Simulation summary

Calculations on ordered Hg<sub>0.5</sub>Zn<sub>0.5</sub>TiO<sub>3</sub> (#146) with r²SCAN yield a shear modulus of 66 GPa and a Young's modulus of 174 GPa. With r²SCAN+rVV10, we obtain for OsAsSe (#14) a shear modulus of 110 GPa and a Young's modulus of 270 GPa. With r²SCAN, we obtain for ScHS (#187) a shear modulus of 88 GPa and a Young's modulus of 209 GPa. With r²SCAN, we obtain for ordered Ag<sub>2</sub>Mg<sub>0.5</sub>Cd<sub>0.5</sub>GeTe<sub>4</sub> (#81) a shear modulus of 14 GPa and a Young's modulus of 38 GPa. Calculations on Li2Si2O5 (Pbcn) with r²SCAN yield a shear modulus of 51 GPa and a Young's modulus of 125 GPa. Measurements on Li2Si2O5 (Ccc2) find a Young's modulus of 122 GPa (polycrystal, 295 K, ultrasonic resonance). Measurements on Li2Si2O5 (amorphous) find a shear modulus of 30 GPa. With r²SCAN, we obtain for BeCP<sub>2</sub> (#122) a shear modulus of 124 GPa and a Young's modulus of 287 GPa. Calculations on Nb2Ge (Cmce) with r²SCAN yield a shear modulus of 58 GPa and a Young's modulus of 158 GPa. With r²SCAN, we obtain for HfTa<sub>8</sub>Pt<sub>8</sub>AuGa<sub>9</sub> (#157) a shear modulus of 75 GPa and a Young's modulus of 199 GPa. With r²SCAN+rVV10, we obtain for ordered Mg<sub>0.75</sub>Zn<sub>0.25</sub>O (#8) a shear modulus of 46 GPa and a Young's modulus of 124 GPa. Calculations on YAl<sub>3</sub>(BO<sub>3</sub>)<sub>3</sub>(OH)<sub>3</sub> (#146) with r²SCAN+rVV10 yield a shear modulus of 77 GPa and a Young's modulus of 199 GPa. With r²SCAN, we obtain for Ti<sub>2</sub>SnO<sub>6</sub> (#15) a shear modulus of 90 GPa and a Young's modulus of 236 GPa. With r²SCAN+rVV10, we obtain for Rb<sub>2</sub>AgAlSb<sub>2</sub> (#72) a shear modulus of 12 GPa and a Young's modulus of 31 GPa.